Computed values

At the HSE06 level, monoclinic Bi₂O₄Zn [#12] shows a crystallographic density D_x of 8.035 g/cc, a mean distance to the closest neighbouring atom of 2.037 Å, a unit cell dimension a of 11.35 Å, a unit cell dimension b of 3.456 Å, a c-axis lattice parameter of 6.474 Å and a β (conventional cell) of 117.0 °. According to PBEsol, Au8Ag [I4/mmm] has a crystallographic density D_x of 18.34 g/cc, a mean distance to the closest neighbouring atom of 2.873 Å, a unit cell dimension a of 8.642 Å, a c-axis lattice parameter of 4.082 Å and a mean distance between the Au site and its first-shell neighbors of 3.031 Å. According to HSE06, Rb2PbSb2 [Ibam] has a crystallographic density D_x of 4.528 g/cc, a mean distance to the closest neighbouring atom of 3.262 Å, a unit cell dimension a of 7.874 Å, a unit cell dimension b of 15.02 Å, a c-axis lattice parameter of 7.711 Å and an average Pb-site bond length (4 nearest neighbors) of 2.919 Å. According to HSE06, rhombohedral As₂CuK₅ [#166] has a crystallographic density D_x of 2.703 g/cc, a mean distance to the closest neighbouring atom of 3.019 Å, a unit cell dimension a of 5.712 Å, a c-axis lattice parameter of 26.67 Å and a mean distance between the As site and its first-shell neighbors of 2.330 Å. In experiments on CCsNS (orthorhombic, Pnma), the density is 2.98 g/cm³. According to PBEsol, orthorhombic CCsNS [#57] has a crystallographic density D_x of 3.072 g/cc, a mean distance to the closest neighbouring atom of 1.810 Å, a unit cell dimension a of 6.991 Å, a unit cell dimension b of 7.003 Å, a c-axis lattice parameter of 8.436 Å and an average Cs-site bond length (4 nearest neighbors) of 3.253 Å. At the PBEsol level, Ru3Co4Ag [Cm] shows a crystallographic density D_x of 10.86 g/cc, a mean distance to the closest neighbouring atom of 2.473 Å, a unit cell dimension a of 9.660 Å, a unit cell dimension b of 2.646 Å, a c-axis lattice parameter of 8.889 Å and a β (conventional cell) of 119.5 °. According to r2SCAN, orthorhombic FeIr₃Ta₂ [#65] has a crystallographic density D_x of 18.84 g/cc, a mean distance to the closest neighbouring atom of 2.665 Å, a unit cell dimension a of 3.855 Å, a unit cell dimension b of 11.91 Å, a c-axis lattice parameter of 3.818 Å and an average Ta-site bond length (12 nearest neighbors) of 2.773 Å. At the PBEsol level, rhombohedral PtSr₂ [#166] shows a crystallographic density D_x of 5.570 g/cc, a mean distance to the closest neighbouring atom of 2.973 Å, a unit cell dimension a of 4.397 Å, a c-axis lattice parameter of 19.78 Å and an average Sr-site bond length (3 nearest neighbors) of 2.973 Å. According to r2SCAN, CaPbF6 [R-3] has a crystallographic density D_x of 6.001 g/cc, a mean distance to the closest neighbouring atom of 2.149 Å, a unit cell dimension a of 6.939 Å, a c-axis lattice parameter of 7.193 Å and an average Ca-site bond length (12 nearest neighbors) of 2.639 Å. According to PBEsol, Zn3PbTe4 [P-43m] has a crystallographic density D_x of 5.908 g/cc, a mean distance to the closest neighbouring atom of 2.718 Å, a unit cell dimension a of 6.356 Å and an average Zn-site bond length (4 nearest neighbors) of 2.673 Å. At the r2SCAN+rVV10 level, trigonal Hg₄S₇SeZn₄ [#156] shows a crystallographic density D_x of 6.221 g/cc, a mean distance to the closest neighbouring atom of 2.402 Å, a unit cell dimension a of 3.978 Å, a c-axis lattice parameter of 26.63 Å and an average Hg-site bond length (3 nearest neighbors) of 2.528 Å. According to r2SCAN, tetragonal Co₃Ir₂Si₅ [#123] has a crystallographic density D_x of 10.07 g/cc, a mean distance to the closest neighbouring atom of 2.453 Å, a unit cell dimension a of 2.765 Å, a c-axis lattice parameter of 15.14 Å and an average Ir-site bond length (8 nearest neighbors) of 2.585 Å. At the HSE06 level, monoclinic Ag₂Se₂SiTe₂Zn [#5] shows a crystallographic density D_x of 5.524 g/cc, a mean distance to the closest neighbouring atom of 2.476 Å, a unit cell dimension a of 13.97 Å, a unit cell dimension b of 5.851 Å, a c-axis lattice parameter of 5.813 Å and a β (conventional cell) of 114.0 °. At the r2SCAN level, orthorhombic CoTe₃Y₄ [#65] shows a crystallographic density D_x of 5.873 g/cc, a mean distance to the closest neighbouring atom of 2.807 Å, a unit cell dimension a of 8.934 Å, a unit cell dimension b of 12.22 Å, a c-axis lattice parameter of 4.132 Å and an average Co-site bond length (6 nearest neighbors) of 2.764 Å. As measured, Cs3NiO2 (P42/mnm) has a = 6.434, c = 8.084 Å (298 K, powder X-ray diffraction). At the r2SCAN level, Cs3NiO2 [P42/mnm] shows a crystallographic density D_x of 4.861 g/cc, a mean distance to the closest neighbouring atom of 2.385 Å, a unit cell dimension a of 6.565 Å, a c-axis lattice parameter of 7.758 Å and a mean distance between the Cs site and its first-shell neighbors of 3.039 Å. At the PBEsol level, monoclinic Nb₅Pt [#12] shows a crystallographic density D_x of 10.69 g/cc, a mean distance to the closest neighbouring atom of 2.790 Å, a unit cell dimension a of 10.10 Å, a unit cell dimension b of 3.355 Å, a c-axis lattice parameter of 6.369 Å and a β (conventional cell) of 108.3 °. At the r2SCAN level, monoclinic Hf₂PtSbTi₄ [#6] shows a crystallographic density D_x of 9.998 g/cc, a mean distance to the closest neighbouring atom of 2.616 Å, a unit cell dimension a of 5.234 Å, a unit cell dimension b of 5.213 Å, a c-axis lattice parameter of 5.267 Å and a β (conventional cell) of 90.10 °. At the r2SCAN level, orthorhombic C₄NbW₂Zr [#74] (Imma site ordering, fraction of unlike pairs = 46%) shows a crystallographic density D_x of 11.20 g/cc, a mean distance to the closest neighbouring atom of 2.207 Å, a unit cell dimension a of 6.310 Å, a unit cell dimension b of 6.319 Å and a c-axis lattice parameter of 8.926 Å. According to r2SCAN+rVV10, trigonal Mo₂NbSe₂Te₄ [#156] has a crystallographic density D_x of 6.969 g/cc, a mean distance to the closest neighbouring atom of 2.683 Å, a unit cell dimension a of 3.516 Å, a c-axis lattice parameter of 21.21 Å and an average Nb-site bond length (6 nearest neighbors) of 2.614 Å. According to HSE06, rhombohedral Br₃InK [#146] has a crystallographic density D_x of 3.478 g/cc, a mean distance to the closest neighbouring atom of 2.874 Å, a unit cell dimension a of 7.973 Å, a c-axis lattice parameter of 20.48 Å and a mean distance between the Br site and its first-shell neighbors of 2.707 Å. At the HSE06 level, triclinic Cd₃Hg₃Se₂Te₆Zn₂ [#1] shows a crystallographic density D_x of 6.429 g/cc, a mean distance to the closest neighbouring atom of 2.671 Å, a unit cell dimension a of 8.634 Å, a unit cell dimension b of 8.639 Å, a c-axis lattice parameter of 8.967 Å and an average Zn-site bond length (4 nearest neighbors) of 2.671 Å. According to r2SCAN+D3(BJ), trigonal HfMo₂S₈ [#164] has a crystallographic density D_x of 3.804 g/cc, a mean distance to the closest neighbouring atom of 2.196 Å, a unit cell dimension a of 7.170 Å, a c-axis lattice parameter of 6.146 Å and an average Hf-site bond length (6 nearest neighbors) of 2.496 Å. At the HSE06+D3 level, triclinic C₅₂H₄₆Se₄ [#2] shows a crystallographic density D_x of 1.408 g/cc, a mean distance to the closest neighbouring atom of 1.159 Å, a unit cell dimension a of 9.075 Å, a unit cell dimension b of 10.83 Å, a c-axis lattice parameter of 12.04 Å and a mean distance between the Se site and its first-shell neighbors of 1.795 Å. At the r2SCAN level, trigonal BaBrO₆Rh [#149] shows a crystallographic density D_x of 5.271 g/cc, a unit cell dimension a of 5.111 Å and a c-axis lattice parameter of 5.794 Å. At the HSE06 level, monoclinic AgAsGa₃PSe₂ [#3] (P2 ordering) shows a crystallographic density D_x of 5.179 g/cc, a mean distance to the closest neighbouring atom of 2.434 Å, a unit cell dimension a of 5.583 Å, a unit cell dimension b of 11.94 Å, a c-axis lattice parameter of 8.834 Å and a β (conventional cell) of 108.4 °. At the r2SCAN level, rhombohedral MgPt₄Ti₃ [#166] shows a crystallographic density D_x of 12.26 g/cc, a mean distance to the closest neighbouring atom of 2.632 Å, a unit cell dimension a of 4.471 Å, a c-axis lattice parameter of 22.26 Å and an average Pt-site bond length (14 nearest neighbors) of 2.947 Å. According to r2SCAN, antifluorite Be₂Si has a crystallographic density D_x of 2.075 g/cc, a mean distance to the closest neighbouring atom of 2.288 Å, a unit cell dimension a of 5.285 Å and an average Be-site bond length (4 nearest neighbors) of 2.288 Å. According to HSE06, monoclinic strontium pyroantimonate (Sr₂Sb₂O₇) [#12] has a crystallographic density D_x of 4.442 g/cc, a mean distance to the closest neighbouring atom of 1.981 Å, a unit cell dimension a of 6.840 Å, a unit cell dimension b of 10.56 Å, a c-axis lattice parameter of 5.616 Å and a β (conventional cell) of 102.0 °. According to r2SCAN, cubic CdNi₄Y [#216] ((001) in-plane biaxial strain of -1%) has a crystallographic density D_x of 8.643 g/cc, a mean distance to the closest neighbouring atom of 2.565 Å, a minimum distance from Y to its nearest neighbors of 2.870 Å, a longest Y bond length in the first coordination shell of 3.008 Å and a relative change in the (001) interplanar spacing of 0.972 %. At the r2SCAN+D3(BJ) level, rhombohedral As₄Te₃ [#166] shows a crystallographic density D_x of 6.280 g/cc, a mean distance to the closest neighbouring atom of 2.765 Å, a unit cell dimension a of 3.966 Å, a c-axis lattice parameter of 79.47 Å and a mean distance between the As site and its first-shell neighbors of 2.785 Å. At the r2SCAN level, orthorhombic Pd₆ScTa [#65] shows a crystallographic density D_x of 11.62 g/cc, a mean distance to the closest neighbouring atom of 2.772 Å, a unit cell dimension a of 5.589 Å, a unit cell dimension b of 16.76 Å and a c-axis lattice parameter of 7.907 Å. At the r2SCAN level, monoclinic BaHgIn [#12] shows a crystallographic density D_x of 7.806 g/cc, a mean distance to the closest neighbouring atom of 3.148 Å, a unit cell dimension a of 11.94 Å, a unit cell dimension b of 5.162 Å, a c-axis lattice parameter of 8.450 Å and a β (conventional cell) of 132.3 °.